Relaxed structures from a DFT study of interstitial Co in ZrO2 (Pca21)

They can include metastable forms and reference structures, such as a clean host or a free molecule. Learned potentials proposed many of the starting structures, and made any amorphous part.

A periodic cell (CoO64Zr32, charge +3), relaxed in HSE06 with forces of up to 0.12 eV/Å left:
97
Lattice="10.5722 0 0 5.2861 -10.1442 0 5.2861 0 -10.1948" pbc="T T T"
Zr 13.408 -6.278 -10.181
Zr 18.673 -6.332 -10.186
Zr 13.392 -1.212 -10.188
O 14.684 -9.97 -8.907
O 20.142 -9.969 -8.875
O 17.331 -5.292 -8.902
O 12.018 -5.232 -8.917
O 9.353 -4.945 -8.934
O 14.659 -4.88 -8.931
O 6.822 -0.151 -8.934
O 11.975 -0.213 -8.929
O 16.465 -7.845 -8.532
O 6.05 -2.915 -8.471
O 8.673 -2.281 -8.482
O 11.222 -7.886 -8.417
O 13.871 -7.246 -8.398
O 11.284 -2.881 -8.405
O 13.963 -2.204 -8.423
O 8.697 -7.496 -8.288
Zr 15.658 -6.196 -7.653
Zr 10.472 -6.082 -7.664
Zr 7.764 -3.907 -7.67
Zr 13.049 -3.851 -7.651
Zr 13.046 -8.937 -7.6
Zr 17.881 -8.928 -7.562
Zr 5.146 -1.351 -7.635
Zr 10.306 -1.239 -7.619
Co 9.9 -8.763 -7.463
O 11.213 -9.831 -6.605
O 8.768 -9.972 -6.507
O 6.474 -5.184 -6.357
O 11.786 -5.2 -6.351
O 9.132 -4.955 -6.372
O 14.414 -4.867 -6.358
O 8.765 -0.034 -6.368
O 11.393 -0.004 -6.338
O 9.891 -7.433 -6.087
O 15.091 -7.316 -5.956
O 7.089 -2.713 -6.02
O 12.452 -2.782 -5.911
O 4.538 -2.192 -5.865
O 12.501 -7.884 -5.774
O 17.653 -7.835 -5.811
O 9.802 -2.312 -5.85
Zr 13.426 -6.262 -5.088
Zr 8.088 -6.25 -5.101
Zr 5.443 -3.876 -5.093
Zr 10.777 -3.882 -5.053
Zr 13.367 -1.202 -5.071
Zr 15.925 -8.82 -4.895
Zr 8.127 -1.358 -4.948
Zr 10.76 -8.765 -4.792
O 6.79 -0.112 -3.901
O 14.724 -10.072 -3.756
O 9.435 -10.047 -3.844
O 6.786 -5.257 -3.817
O 12.079 -5.253 -3.796
O 9.402 -4.939 -3.816
O 14.724 -4.927 -3.793
O 12.086 -0.132 -3.824
O 8.929 -7.455 -3.556
O 14.158 -7.428 -3.428
O 6.162 -2.813 -3.408
O 3.451 -2.267 -3.361
O 11.391 -2.865 -3.33
O 6.168 -7.889 -3.233
O 11.499 -7.866 -3.158
O 8.774 -2.304 -3.248
Zr 7.869 -8.974 -2.573
Zr 5.178 -1.239 -2.57
Zr 13.175 -8.996 -2.512
Zr 5.167 -6.25 -2.497
Zr 10.46 -6.214 -2.506
Zr 7.807 -3.931 -2.51
Zr 13.128 -3.898 -2.525
Zr 10.507 -1.25 -2.499
O 9.203 -9.996 -1.294
O 11.836 -5.283 -1.25
O 6.527 -5.233 -1.257
O 3.869 -4.961 -1.257
O 9.185 -4.924 -1.276
O 1.302 -0.197 -1.302
O 6.562 -0.214 -1.325
O 14.502 -10.002 -1.22
O 7.252 -7.941 -0.771
O 4.571 -7.322 -0.767
O 9.832 -7.32 -0.83
O 1.938 -2.863 -0.794
O 7.227 -2.861 -0.754
O 4.583 -2.25 -0.832
O 12.548 -8.001 -0.718
O 9.881 -2.23 -0.736
Zr 5.534 -9.003 -0.092
Zr 10.729 -9.006 -0.07
Zr 5.456 -3.865 0.001
Zr 10.78 -3.906 -0.024
Zr 2.838 -1.187 -0.002

A periodic cell (CoO64Zr32, charge +1, net moment 2 μB), relaxed in HSE06 with forces of up to 0.11 eV/Å left:
97
Lattice="10.5722 0 0 5.2861 -10.1442 0 5.2861 0 -10.1948" pbc="T T T"
Zr 16.241 -8.962 -10.151
Zr 10.724 -8.935 -10.171
Zr 18.679 -6.226 -10.19
Zr 10.735 -3.87 -10.186
Zr 8.114 -1.284 -10.162
Zr 13.425 -1.21 -10.181
Co 13.768 -8.694 -9.955
O 12.229 -10.137 -8.968
O 14.856 -10.062 -8.957
O 20.065 -10.014 -8.887
O 12.007 -5.214 -8.901
O 17.299 -5.218 -8.904
O 9.373 -4.887 -8.907
O 14.66 -4.885 -8.911
O 12.174 -0.126 -8.892
O 6.063 -2.795 -8.454
O 11.275 -7.901 -8.352
O 16.633 -7.91 -8.376
O 8.661 -7.276 -8.409
O 13.911 -7.285 -8.419
O 11.323 -2.837 -8.412
O 8.679 -2.234 -8.387
O 13.965 -2.228 -8.376
Zr 18.398 -8.926 -7.585
Zr 15.698 -6.257 -7.648
Zr 10.396 -6.246 -7.627
Zr 7.772 -3.89 -7.629
Zr 13.049 -3.873 -7.619
Zr 5.121 -1.23 -7.59
Zr 10.445 -1.209 -7.612
Zr 13.01 -8.887 -7.461
O 14.399 -9.994 -6.358
O 6.471 -5.249 -6.361
O 11.765 -5.242 -6.351
O 14.42 -4.898 -6.361
O 11.763 -0.164 -6.362
O 6.451 -0.147 -6.362
O 9.116 -9.992 -6.331
O 9.113 -4.899 -6.347
O 9.81 -7.297 -5.854
O 15.077 -7.316 -5.906
O 7.174 -2.851 -5.863
O 7.187 -7.935 -5.821
O 12.469 -2.863 -5.848
O 4.541 -2.228 -5.844
O 9.835 -2.22 -5.834
O 12.431 -7.91 -5.745
Zr 15.999 -8.957 -5.111
Zr 8.081 -6.259 -5.07
Zr 13.38 -6.226 -5.071
Zr 5.446 -3.896 -5.077
Zr 10.715 -3.892 -5.071
Zr 8.083 -1.206 -5.081
Zr 13.355 -1.206 -5.082
Zr 10.682 -8.954 -5.048
O 9.339 -9.983 -3.802
O 14.641 -9.968 -3.816
O 12.001 -5.255 -3.804
O 6.72 -5.237 -3.807
O 9.366 -4.917 -3.803
O 14.653 -4.912 -3.816
O 6.705 -0.18 -3.822
O 11.985 -0.19 -3.827
O 5.985 -7.933 -3.341
O 8.652 -7.297 -3.301
O 13.942 -7.278 -3.302
O 6.008 -2.854 -3.297
O 11.29 -2.866 -3.294
O 3.366 -2.228 -3.31
O 8.647 -2.204 -3.302
O 11.273 -7.964 -3.246
Zr 7.721 -8.975 -2.594
Zr 13.07 -8.97 -2.57
Zr 7.76 -3.864 -2.55
Zr 13.044 -3.894 -2.554
Zr 5.124 -6.274 -2.529
Zr 10.394 -6.289 -2.524
Zr 5.114 -1.188 -2.539
Zr 10.413 -1.178 -2.541
O 9.063 -10.01 -1.28
O 14.415 -9.958 -1.252
O 11.763 -5.263 -1.259
O 6.478 -5.2 -1.271
O 3.843 -4.89 -1.271
O 9.144 -4.883 -1.273
O 6.526 -0.206 -1.272
O 1.159 -0.13 -1.277
O 7.12 -7.794 -0.869
O 12.552 -7.906 -0.782
O 1.917 -2.885 -0.776
O 4.575 -2.223 -0.768
O 9.87 -2.21 -0.758
O 4.567 -7.254 -0.737
O 9.816 -7.321 -0.692
O 7.229 -2.87 -0.736
Zr 8.059 -6.122 -0.008
Zr 10.745 -3.885 -0.006

A periodic cell (CoO64Zr32, charge -1), relaxed in HSE06 with forces of up to 0.13 eV/Å left:
97
Lattice="10.5722 0 0 5.2861 -10.1442 0 5.2861 0 -10.1948" pbc="T T T"
Zr 18.686 -6.283 -10.19
Zr 10.734 -3.899 -10.168
Zr 16.025 -3.909 -10.193
Zr 13.347 -6.317 -10.15
O 14.642 -10 -8.967
O 19.943 -10.03 -9.024
O 6.739 -0.212 -8.993
O 17.307 -5.295 -8.917
O 12.053 -5.184 -8.904
O 9.359 -4.931 -8.925
O 14.67 -4.907 -8.909
O 11.967 -0.212 -8.943
O 11.442 -7.763 -8.695
O 16.544 -7.951 -8.404
O 13.953 -7.286 -8.36
O 6.039 -2.9 -8.408
O 11.288 -2.87 -8.367
O 8.659 -2.229 -8.405
O 13.949 -2.207 -8.399
O 8.688 -7.329 -8.339
Co 10.123 -8.699 -7.732
Zr 7.769 -3.909 -7.656
Zr 5.176 -1.178 -7.656
Zr 10.38 -1.188 -7.667
Zr 12.935 -8.981 -7.631
Zr 18.188 -8.972 -7.645
Zr 15.684 -6.258 -7.645
Zr 13.078 -3.861 -7.645
Zr 10.449 -6.222 -7.536
O 14.45 -9.953 -6.399
O 9.181 -9.911 -6.449
O 6.511 -5.266 -6.371
O 14.451 -4.879 -6.366
O 9.166 -4.847 -6.36
O 11.779 -0.195 -6.387
O 11.84 -5.229 -6.33
O 6.622 -0.347 -6.314
O 7.213 -7.957 -5.834
O 12.537 -7.937 -5.822
O 15.163 -7.25 -5.815
O 7.241 -2.93 -5.818
O 12.507 -2.859 -5.822
O 4.577 -2.197 -5.835
O 9.872 -2.193 -5.825
O 9.897 -7.096 -5.583
Zr 15.999 -8.969 -5.11
Zr 10.783 -8.934 -5.15
Zr 8.102 -6.244 -5.077
Zr 13.406 -6.237 -5.085
Zr 5.477 -3.883 -5.103
Zr 10.741 -3.887 -5.081
Zr 8.119 -1.201 -5.105
Zr 13.403 -1.186 -5.119
O 9.367 -9.973 -3.878
O 12.003 -0.194 -3.871
O 14.649 -9.984 -3.849
O 6.714 -5.251 -3.798
O 12.016 -5.245 -3.808
O 9.348 -4.86 -3.788
O 14.658 -4.896 -3.819
O 6.73 -0.159 -3.82
O 5.984 -7.968 -3.303
O 11.296 -7.937 -3.25
O 8.613 -7.254 -3.254
O 13.934 -7.276 -3.299
O 6.008 -2.866 -3.296
O 11.293 -2.886 -3.284
O 3.354 -2.199 -3.304
O 8.636 -2.213 -3.265
Zr 7.778 -8.976 -2.618
Zr 13.042 -8.951 -2.551
Zr 5.126 -6.27 -2.553
Zr 10.387 -6.268 -2.551
Zr 5.134 -1.181 -2.584
Zr 10.396 -1.211 -2.58
Zr 7.764 -3.901 -2.52
Zr 13.057 -3.893 -2.542
O 9.147 -9.983 -1.322
O 14.426 -10.005 -1.331
O 11.77 -5.269 -1.269
O 3.837 -4.928 -1.274
O 1.237 -0.221 -1.337
O 6.495 -0.194 -1.288
O 6.463 -5.265 -1.247
O 9.102 -4.936 -1.243
O 7.238 -7.965 -0.854
O 4.542 -7.32 -0.794
O 4.583 -2.225 -0.769
O 9.86 -2.236 -0.765
O 12.506 -7.975 -0.708
O 9.852 -7.288 -0.727
O 1.938 -2.9 -0.743
O 7.213 -2.887 -0.723
Zr 5.496 -8.986 -0.118
Zr 10.709 -8.983 -0.033
Zr 2.83 -1.208 -0.037
Zr 8.105 -1.201 -0.021

A periodic cell (CoO64Zr32, charge +2, net moment 3 μB), relaxed in HSE06 with forces of up to 0.15 eV/Å left:
97
Lattice="10.5722 0 0 5.2861 -10.1442 0 5.2861 0 -10.1948" pbc="T T T"
Zr 16.296 -8.964 -10.182
Zr 10.69 -8.949 -10.171
Zr 8.095 -1.327 -10.169
Zr 13.426 -1.233 -10.193
Co 13.723 -8.742 -9.97
O 12.294 -10.071 -9.018
O 14.876 -10.023 -8.973
O 20.075 -10.04 -8.882
O 12.007 -5.214 -8.919
O 17.297 -5.215 -8.923
O 9.367 -4.892 -8.923
O 14.65 -4.92 -8.933
O 12.186 -0.119 -8.916
O 13.885 -7.362 -8.507
O 6.071 -2.774 -8.492
O 11.264 -7.907 -8.351
O 16.645 -7.902 -8.408
O 8.659 -7.295 -8.437
O 11.314 -2.835 -8.436
O 13.958 -2.257 -8.395
O 8.672 -2.236 -8.409
Zr 15.695 -6.276 -7.671
Zr 18.395 -8.93 -7.586
Zr 10.381 -6.264 -7.64
Zr 7.762 -3.9 -7.642
Zr 13.03 -3.88 -7.622
Zr 5.099 -1.261 -7.579
Zr 10.435 -1.208 -7.634
Zr 12.997 -8.879 -7.405
O 14.376 -10.024 -6.364
O 6.448 -5.269 -6.385
O 11.748 -5.257 -6.363
O 9.09 -4.916 -6.362
O 14.403 -4.922 -6.382
O 11.74 -0.169 -6.379
O 6.431 -0.149 -6.385
O 9.087 -10.015 -6.323
O 15.012 -7.366 -5.981
O 9.777 -7.324 -5.875
O 7.143 -2.862 -5.889
O 12.444 -2.877 -5.863
O 4.51 -2.254 -5.856
O 9.811 -2.247 -5.87
O 17.723 -7.94 -5.834
O 12.392 -7.913 -5.732
Zr 10.648 -8.972 -5.051
Zr 15.971 -8.97 -5.128
Zr 8.065 -6.271 -5.088
Zr 13.362 -6.225 -5.075
Zr 5.425 -3.919 -5.101
Zr 10.688 -3.906 -5.085
Zr 8.065 -1.234 -5.09
Zr 13.328 -1.233 -5.085
O 11.961 -0.2 -3.854
O 9.311 -9.998 -3.79
O 14.626 -9.983 -3.827
O 11.978 -5.275 -3.816
O 6.699 -5.244 -3.829
O 9.345 -4.935 -3.817
O 14.631 -4.921 -3.834
O 6.688 -0.195 -3.846
O 5.982 -7.938 -3.351
O 8.642 -7.312 -3.316
O 13.944 -7.297 -3.332
O 5.995 -2.859 -3.323
O 11.28 -2.872 -3.316
O 3.351 -2.235 -3.307
O 8.641 -2.221 -3.324
O 11.257 -7.986 -3.247
Zr 7.7 -8.988 -2.646
Zr 13.069 -8.99 -2.602
Zr 7.746 -3.871 -2.578
Zr 13.027 -3.912 -2.577
Zr 5.111 -1.209 -2.554
Zr 5.108 -6.277 -2.546
Zr 10.394 -6.303 -2.543
Zr 10.405 -1.186 -2.549
O 14.403 -9.967 -1.258
O 11.758 -5.281 -1.268
O 6.485 -5.219 -1.286
O 3.841 -4.892 -1.288
O 9.148 -4.878 -1.299
O 6.525 -0.219 -1.292
O 1.152 -0.132 -1.295
O 9.041 -9.962 -1.25
O 12.561 -7.912 -0.808
O 7.15 -7.825 -0.831
O 4.575 -7.262 -0.757
O 7.218 -2.883 -0.76
O 12.478 -2.901 -0.801
O 4.56 -2.213 -0.777
O 9.861 -2.222 -0.776
O 9.798 -7.348 -0.692
Zr 13.395 -6.225 -0.005
Zr 8.057 -6.072 -0.04
Zr 5.442 -3.874 -0.007
Zr 10.742 -3.893 -0.019

A periodic cell (CoO64Zr32, charge +4, net moment 1 μB), relaxed in DD-RSH-CAM with forces of up to 0.12 eV/Å left:
97
Lattice="10.5722 0 0 5.2861 -10.1442 0 5.2861 0 -10.1948" pbc="T T T"
Zr 13.408 -6.276 -10.168
Zr 10.734 -3.866 -10.18
Zr 8.125 -1.195 -10.19
Zr 13.372 -1.229 -10.175
O 14.716 -9.997 -8.899
O 17.35 -5.292 -8.888
O 12.017 -5.231 -8.894
O 9.364 -4.977 -8.926
O 14.667 -4.887 -8.923
O 12.001 -0.187 -8.925
O 6.865 -0.125 -8.94
O 20.221 -9.973 -8.835
O 16.452 -7.815 -8.553
O 6.076 -2.912 -8.517
O 8.697 -2.317 -8.52
O 11.186 -7.901 -8.398
O 13.859 -7.262 -8.413
O 11.306 -2.858 -8.438
O 13.993 -2.211 -8.435
O 8.685 -7.58 -8.273
Zr 7.76 -3.909 -7.658
Zr 13.069 -8.946 -7.593
Zr 15.641 -6.182 -7.632
Zr 10.476 -6.056 -7.637
Zr 13.04 -3.838 -7.635
Zr 5.178 -1.419 -7.619
Zr 10.288 -1.264 -7.598
Zr 17.772 -8.912 -7.516
Co 9.892 -8.791 -7.474
O 11.174 -9.819 -6.618
O 8.73 -9.945 -6.54
O 9.09 -5.012 -6.374
O 8.701 -0.087 -6.379
O 16.605 -10.117 -6.316
O 11.747 -5.163 -6.338
O 6.433 -5.14 -6.347
O 14.376 -4.881 -6.345
O 9.885 -7.506 -6.137
O 7.027 -2.648 -6.087
O 15.064 -7.339 -5.974
O 12.421 -2.73 -5.943
O 9.748 -2.364 -5.882
O 4.504 -2.203 -5.891
O 12.477 -7.867 -5.794
O 17.615 -7.793 -5.801
Zr 13.43 -6.28 -5.065
Zr 8.067 -6.247 -5.061
Zr 5.424 -3.857 -5.074
Zr 13.369 -1.198 -5.056
Zr 10.781 -3.857 -5.019
Zr 8.101 -1.381 -4.938
Zr 15.916 -8.782 -4.822
Zr 10.785 -8.746 -4.744
O 6.813 -0.078 -3.903
O 9.466 -10.053 -3.841
O 6.807 -5.229 -3.802
O 12.107 -5.226 -3.784
O 9.427 -4.956 -3.811
O 14.754 -4.947 -3.781
O 12.125 -0.084 -3.829
O 14.74 -10.094 -3.733
O 8.984 -7.476 -3.594
O 14.223 -7.474 -3.466
O 6.216 -2.765 -3.458
O 11.436 -2.822 -3.361
O 3.49 -2.293 -3.411
O 8.814 -2.34 -3.278
O 6.221 -7.848 -3.222
O 11.554 -7.828 -3.169
Zr 7.898 -8.967 -2.557
Zr 5.19 -1.244 -2.564
Zr 13.195 -8.999 -2.49
Zr 5.177 -6.245 -2.469
Zr 10.473 -6.216 -2.494
Zr 7.823 -3.92 -2.497
Zr 13.148 -3.881 -2.521
Zr 10.511 -1.264 -2.478
O 9.204 -10.014 -1.283
O 3.856 -4.975 -1.253
O 9.186 -4.935 -1.271
O 1.299 -0.182 -1.312
O 6.556 -0.201 -1.326
O 14.495 -10.016 -1.185
O 11.837 -5.281 -1.236
O 6.52 -5.214 -1.242
O 9.811 -7.343 -0.866
O 4.567 -2.29 -0.882
O 7.237 -7.927 -0.763
O 4.557 -7.339 -0.778
O 1.915 -2.844 -0.831
O 7.21 -2.843 -0.778
O 9.861 -2.252 -0.756
O 12.537 -7.984 -0.732
Zr 5.547 -9.001 -0.116
Zr 10.729 -9.006 -0.07
Zr 13.371 -6.319 -0.006
Zr 10.779 -3.912 -0.027

A periodic cell (CoO64Zr32, charge +3), relaxed in DD-RSH-CAM with forces of up to 0.11 eV/Å left:
97
Lattice="10.5722 0 0 5.2861 -10.1442 0 5.2861 0 -10.1948" pbc="T T T"
Zr 13.402 -6.284 -10.165
Zr 18.672 -6.337 -10.176
Zr 10.74 -3.863 -10.177
Zr 8.123 -1.194 -10.189
Zr 13.397 -1.209 -10.168
O 14.711 -10.001 -8.913
O 20.201 -10.01 -8.879
O 17.348 -5.288 -8.89
O 12.026 -5.225 -8.897
O 9.373 -4.971 -8.922
O 14.674 -4.895 -8.923
O 12.002 -0.184 -8.928
O 6.858 -0.141 -8.935
O 16.449 -7.83 -8.54
O 6.071 -2.906 -8.496
O 8.693 -2.307 -8.503
O 11.208 -7.895 -8.415
O 13.869 -7.262 -8.405
O 11.302 -2.857 -8.425
O 13.985 -2.224 -8.434
O 8.681 -7.553 -8.304
Zr 7.765 -3.91 -7.658
Zr 13.042 -8.939 -7.592
Zr 15.648 -6.192 -7.633
Zr 10.477 -6.089 -7.641
Zr 13.045 -3.844 -7.636
Zr 5.168 -1.374 -7.639
Zr 10.3 -1.249 -7.608
Zr 17.832 -8.903 -7.54
Co 9.894 -8.785 -7.478
O 11.202 -9.831 -6.618
O 8.741 -9.957 -6.527
O 6.443 -5.154 -6.353
O 9.103 -4.985 -6.371
O 8.739 -0.059 -6.38
O 16.646 -10.13 -6.33
O 11.758 -5.176 -6.34
O 14.386 -4.878 -6.347
O 9.889 -7.467 -6.105
O 15.073 -7.326 -5.952
O 7.072 -2.69 -6.042
O 12.44 -2.75 -5.93
O 9.781 -2.337 -5.869
O 4.528 -2.198 -5.887
O 12.492 -7.869 -5.793
O 17.627 -7.803 -5.815
Zr 8.088 -6.252 -5.073
Zr 13.427 -6.268 -5.066
Zr 5.436 -3.858 -5.079
Zr 13.377 -1.186 -5.08
Zr 10.784 -3.864 -5.029
Zr 15.926 -8.809 -4.868
Zr 8.118 -1.364 -4.949
Zr 10.776 -8.768 -4.799
O 6.809 -0.094 -3.905
O 14.735 -10.08 -3.751
O 9.457 -10.045 -3.844
O 6.812 -5.237 -3.806
O 12.105 -5.227 -3.784
O 9.434 -4.954 -3.811
O 14.752 -4.939 -3.784
O 12.112 -0.104 -3.83
O 8.926 -7.455 -3.553
O 14.169 -7.439 -3.431
O 6.185 -2.787 -3.426
O 3.473 -2.283 -3.395
O 11.414 -2.837 -3.343
O 8.795 -2.325 -3.273
O 6.177 -7.873 -3.233
O 11.509 -7.847 -3.188
Zr 7.876 -8.966 -2.559
Zr 5.179 -1.241 -2.567
Zr 13.172 -8.994 -2.504
Zr 5.17 -6.25 -2.478
Zr 10.469 -6.223 -2.492
Zr 7.815 -3.919 -2.494
Zr 13.143 -3.881 -2.517
Zr 10.506 -1.254 -2.488
O 9.192 -10.012 -1.288
O 9.174 -4.939 -1.269
O 1.287 -0.184 -1.303
O 6.546 -0.199 -1.327
O 14.488 -10.009 -1.215
O 11.824 -5.277 -1.237
O 6.511 -5.214 -1.245
O 3.851 -4.978 -1.25
O 4.57 -2.281 -0.866
O 7.239 -7.929 -0.776
O 4.563 -7.336 -0.775
O 9.818 -7.339 -0.845
O 1.923 -2.85 -0.814
O 7.22 -2.842 -0.764
O 9.87 -2.248 -0.757
O 12.529 -7.982 -0.74
Zr 5.532 -9.001 -0.093
Zr 10.725 -9.009 -0.068
Zr 10.778 -3.911 -0.019

A periodic cell (CoO64Zr32, charge +3, net moment 4 μB), relaxed in DD-RSH-CAM with forces of up to 0.16 eV/Å left:
97
Lattice="10.5722 0 0 5.2861 -10.1442 0 5.2861 0 -10.1948" pbc="T T T"
Zr 13.403 -6.288 -10.162
Zr 18.666 -6.341 -10.157
Zr 10.745 -3.852 -10.18
Zr 8.12 -1.19 -10.188
Zr 13.402 -1.207 -10.172
O 14.704 -9.996 -8.912
O 20.175 -10.012 -8.891
O 17.34 -5.272 -8.895
O 12.036 -5.208 -8.901
O 9.38 -4.943 -8.927
O 14.673 -4.89 -8.925
O 12.003 -0.185 -8.929
O 6.846 -0.126 -8.945
O 11.251 -7.854 -8.465
O 16.448 -7.832 -8.54
O 6.072 -2.902 -8.496
O 8.683 -2.298 -8.499
O 13.884 -7.257 -8.411
O 11.302 -2.852 -8.423
O 13.989 -2.226 -8.439
O 8.634 -7.468 -8.332
Zr 10.486 -6.062 -7.663
Zr 7.767 -3.909 -7.657
Zr 13.046 -8.938 -7.594
Zr 15.649 -6.191 -7.638
Zr 13.049 -3.837 -7.634
Zr 5.163 -1.402 -7.601
Zr 10.293 -1.246 -7.605
Zr 17.82 -8.908 -7.532
Co 9.889 -8.779 -7.486
O 11.239 -9.879 -6.571
O 8.709 -10.034 -6.511
O 6.451 -5.164 -6.351
O 9.112 -4.984 -6.373
O 8.735 -0.067 -6.386
O 16.613 -10.104 -6.342
O 11.759 -5.176 -6.343
O 14.387 -4.886 -6.349
O 9.87 -7.467 -6.094
O 15.073 -7.328 -5.963
O 7.066 -2.697 -6.044
O 12.427 -2.757 -5.932
O 9.773 -2.337 -5.868
O 4.514 -2.236 -5.876
O 12.483 -7.864 -5.799
O 17.632 -7.807 -5.804
Zr 8.091 -6.251 -5.075
Zr 13.426 -6.27 -5.07
Zr 5.443 -3.878 -5.071
Zr 13.363 -1.218 -5.053
Zr 10.777 -3.866 -5.032
Zr 8.107 -1.357 -4.954
Zr 15.918 -8.793 -4.857
Zr 10.786 -8.772 -4.76
O 6.816 -0.089 -3.882
O 9.461 -10.06 -3.837
O 14.736 -10.086 -3.757
O 6.816 -5.235 -3.802
O 12.106 -5.228 -3.788
O 9.433 -4.956 -3.809
O 14.752 -4.949 -3.783
O 12.107 -0.105 -3.833
O 8.948 -7.469 -3.566
O 14.186 -7.453 -3.451
O 6.187 -2.788 -3.428
O 11.42 -2.834 -3.353
O 3.481 -2.294 -3.371
O 8.795 -2.326 -3.284
O 6.188 -7.865 -3.233
O 11.528 -7.835 -3.176
Zr 7.882 -8.969 -2.569
Zr 5.186 -1.248 -2.555
Zr 13.184 -8.988 -2.493
Zr 5.173 -6.25 -2.471
Zr 10.467 -6.219 -2.487
Zr 7.818 -3.915 -2.492
Zr 13.141 -3.892 -2.506
Zr 10.504 -1.258 -2.498
O 9.193 -10.009 -1.289
O 9.169 -4.942 -1.267
O 1.292 -0.188 -1.312
O 6.55 -0.197 -1.319
O 14.495 -10.014 -1.219
O 11.813 -5.268 -1.241
O 6.51 -5.212 -1.244
O 3.851 -4.979 -1.248
O 4.571 -2.27 -0.852
O 7.248 -7.927 -0.798
O 4.557 -7.346 -0.789
O 9.819 -7.34 -0.848
O 1.922 -2.846 -0.813
O 7.217 -2.838 -0.77
O 9.866 -2.252 -0.768
O 12.53 -7.982 -0.737
Zr 5.551 -8.995 -0.115
Zr 10.725 -9.009 -0.065
Zr 10.775 -3.907 -0.019

A periodic cell (CoO64Zr32, charge -1), relaxed in DD-RSH-CAM:
97
Lattice="10.5722 0 0 5.2861 -10.1442 0 5.2861 0 -10.1948" pbc="T T T"
Zr 18.682 -6.284 -10.179
Zr 10.737 -3.889 -10.161
Zr 16.022 -3.902 -10.178
Zr 13.342 -6.325 -10.132
O 14.675 -10.024 -8.958
O 19.985 -10.027 -9.016
O 6.763 -0.183 -8.974
O 17.323 -5.28 -8.91
O 12.076 -5.158 -8.906
O 9.361 -4.931 -8.94
O 14.691 -4.921 -8.904
O 11.998 -0.194 -8.932
O 11.463 -7.753 -8.722
O 16.548 -7.937 -8.416
O 8.681 -7.354 -8.371
O 13.968 -7.299 -8.382
O 6.056 -2.882 -8.432
O 11.301 -2.849 -8.393
O 8.67 -2.243 -8.419
O 13.964 -2.221 -8.423
Co 10.119 -8.691 -7.686
Zr 12.967 -8.972 -7.619
Zr 18.166 -8.958 -7.63
Zr 15.685 -6.257 -7.631
Zr 10.46 -6.177 -7.553
Zr 7.77 -3.902 -7.647
Zr 13.082 -3.854 -7.631
Zr 5.173 -1.196 -7.635
Zr 10.387 -1.197 -7.65
O 14.426 -9.973 -6.387
O 9.131 -9.948 -6.423
O 6.494 -5.25 -6.368
O 14.434 -4.894 -6.366
O 11.744 -0.167 -6.379
O 11.836 -5.21 -6.316
O 9.148 -4.856 -6.347
O 6.595 -0.328 -6.285
O 7.186 -7.933 -5.854
O 12.486 -2.828 -5.855
O 4.56 -2.226 -5.857
O 12.515 -7.917 -5.846
O 15.142 -7.271 -5.84
O 7.22 -2.904 -5.847
O 9.854 -2.213 -5.845
O 9.876 -7.156 -5.638
Zr 15.989 -8.961 -5.091
Zr 10.791 -8.947 -5.095
Zr 8.114 -6.255 -5.077
Zr 13.401 -6.24 -5.08
Zr 5.478 -3.883 -5.093
Zr 10.743 -3.881 -5.074
Zr 8.112 -1.204 -5.095
Zr 13.401 -1.196 -5.103
O 9.392 -9.999 -3.852
O 12.027 -0.174 -3.865
O 14.672 -10.007 -3.839
O 6.742 -5.237 -3.797
O 12.037 -5.231 -3.798
O 9.377 -4.884 -3.782
O 14.683 -4.917 -3.821
O 6.759 -0.147 -3.795
O 5.998 -7.951 -3.321
O 11.31 -7.924 -3.261
O 8.637 -7.281 -3.283
O 13.945 -7.299 -3.322
O 6.023 -2.854 -3.316
O 11.306 -2.866 -3.309
O 3.367 -2.223 -3.321
O 8.655 -2.239 -3.288
Zr 7.785 -8.975 -2.605
Zr 5.139 -1.196 -2.561
Zr 10.399 -1.22 -2.566
Zr 13.052 -8.943 -2.53
Zr 5.129 -6.274 -2.548
Zr 10.388 -6.274 -2.533
Zr 7.769 -3.9 -2.512
Zr 13.06 -3.889 -2.531
O 9.125 -10.001 -1.304
O 14.408 -10.023 -1.321
O 11.744 -5.248 -1.26
O 3.811 -4.95 -1.282
O 1.216 -0.2 -1.33
O 6.472 -0.176 -1.273
O 6.434 -5.244 -1.246
O 9.076 -4.958 -1.239
O 7.225 -7.941 -0.882
O 4.532 -7.34 -0.82
O 1.924 -2.878 -0.765
O 7.199 -2.857 -0.754
O 9.847 -2.255 -0.784
O 4.567 -2.244 -0.786
O 12.491 -7.955 -0.726
O 9.838 -7.309 -0.744
Zr 5.507 -8.972 -0.125
Zr 10.708 -8.98 -0.019
Zr 2.822 -1.211 -0.012
Zr 8.108 -1.202 -0.004
